Computed values

Compound	Space group	System	Method	ΔG_pbx (pH 7, 1.23 V) [eV per atom]	Proportion of atoms other than O and H forming aqueous or gaseous species at 1.23 V and pH 7 [%]	Volume of O-bearing solid corrosion products normalized to the volume of material consumed (pH 7, 1.23 V)
MgHfPd	P4/nmm	pH: 7	a Pourbaix diagram (r2SCAN, with tabulated energies of ions and oxides)	5.76	33	1.1